Simulation summary

With Stillinger-Weber (force field), we obtain for ordered Cd0.5Hg0.5Te (space group P3m1) (+1% isotropic strain within the (0001) plane) a volume per atom of 34.2 Å³/atom. With DFT (LDA), we obtain for PtSTe (space group Cm) (uniaxial strain ∥ [010]: +3%, transverse dimensions constant) a density of states within about 0.4 eV of the Fermi energy of 0.307 states/eV per atom. Calculations on SbAgSn2Al2 (space group P-6m2) (at 6 GPa) with DFT-PBE yield a calculated band gap of 0.00 eV. With DFT-PBE, we obtain for Ni5Cd4Ga (space group P4/m) a formation energy per atom of -0.06 eV/atom. With DFT (LDA), we obtain for Ga2NP (space group P3m1) (-1.5% isotropic strain within the (0001) plane) a density of states within about 0.2 eV of the Fermi energy of 0.085 states/eV per atom, a total energy per atom referenced to zero strain of 5.276 meV per atom and a half-trace of the in-plane stress tensor (compression negative) of -3.760 GPa. Calculations on geikielite (MgTiO3) (space group R-3) with GW (G0W0 from PBEsol) yield a calculated minimum direct energy gap of 5.805 eV. Measurements on it find a band gap of 3.7 eV (298 K). Calculations on Ga3AlAs3Sb (space group Cm) (-1.6% [001] uniaxial strain) with DFT-PBEsol yield a CBM effective mass of 0.04 m0. With GW (G0W0 from PBEsol), we obtain for wurtzite GaP (space group P63mc) (-0.75% biaxial strain in the (0001) plane) a calculated minimum direct energy gap of 2.136 eV. In the lab, GaP (P63mc) shows a band gap of 2.19 eV (nanostructure, film, 10 K, photoluminescence excitation). Calculations on Co2NiCu2 (space group P3m1) (+1.5% [0001] uniaxial strain) with DFT-PBEsol (remark: doubtful) yield a density of states within about 0.2 eV of the Fermi energy of 0.848 states/eV per atom, a spin polarisation near the Fermi level of -61.07 % and a total energy per atom referenced to zero strain of 2.295 meV per atom. With WC, we obtain for Mg2Cu (space group Fddd) a density of states within about 0.4 eV of the Fermi energy of 0.337 states/eV per atom. Calculations on Sc3InAlN5 (space group R3m) (-1% [1-100] uniaxial strain) with DFT-PBE (remark: doubtful) yield a CBM effective mass of 0.47 m0. With GFN1-xTB (tight binding), we obtain for Co2NiSi6 (space group P-3m1) (-1.5% biaxial strain parallel to (0001), zero out-of-plane strain) a total energy per atom referenced to zero strain of 6.482 meV per atom and a half-trace of the in-plane stress tensor (compression negative) of -5.320 GPa. With DFT (r2SCAN), we obtain for BN (space group P-6m2) a density of states within about 0.2 eV of the Fermi energy of 0.204 states/eV per atom and a ⟨v_F⟩ of 9.265 10⁵ m/s. Calculations on a 2D sheet of ordered In0.5Ga0.5Se (ΔL/L_0 = +1.6% along the in-plane direction orthogonal to a shortest lattice vector, other dimensions clamped) with SCAN (remark: doubtful) yield an ionization energy of 6.05 eV. Calculations on Ga2Al2N3P (space group Pmm2) with DFT-PBE yield a calculated band gap of 0.00 eV. With SevenNet-0 (machine-learned potential), we obtain for Cd2SSe (space group Pmn21) an energy relative to the ordered Pmc21 structure of 2.660 meV per atom.